Simulation summary

Q: What does r²SCAN give for Pd2Sc (I4/mmm)?
A: The volume is 16.7 Å³/atom.

Q: What does r²SCAN give for TiFe40Zn7 (Cm)?
A: The volume is 12.1 Å³/atom.

Task: estimate the r2SCAN+U+rVV10 result for Ti4Ge7TcF32 (Pm).
Answer: volume 14.4 Å³/atom

Experimentally, CaMn2O4 (Pbcm) has a volume of 10.82 Å³/atom (20 K, diffraction).
Task: estimate the r2SCAN+U result for CaMn2O4 (Pnma).
Answer: volume 10.9 Å³/atom

Task: estimate the LDA result for GaCsC9Te2 (Fmmm).
Answer: volume 18.2 Å³/atom

Task: estimate the r²SCAN result for Sm6Ni16Si7 (Fm-3m).
Answer: volume 14.2 Å³/atom

Q: What does PBEsol give for SnRu2Sc3Cs (I4/mmm)?
A: The volume is 24.2 Å³/atom.

Q: What does r2SCAN+U give for InMn7Ag7NdF48 (P1)?
A: The volume is 13.1 Å³/atom.

Task: estimate the PBEsol result for Hf3CaN4 (Cmmm).
Answer: volume 11.9 Å³/atom

Task: estimate the HSE06+D3 result for InSiTe3 (P-31m).
Answer: volume 29.1 Å³/atom

Task: estimate the r²SCAN result for Ti12Cr3CuC14 (I4/m) (no spin).
Answer: volume 10.0 Å³/atom

Task: estimate the vdW-DF3-opt2 result for ordered Ba2Zr0.75Ti0.25Se0.5S3.5 (Cmmm) (ISPIN = 1).
Answer: volume 27.1 Å³/atom